Computed values

Hg3O2Cl2 (P-1)
functional: r²SCAN+rVV10
net spin moment: 0.00 μB/atom

LiNbO3-type LiTaO3
functional: r2SCAN
volume per atom: 10.5 Å³ per atom
expt.: volume 10.57 Å³/atom (293 K, diffraction)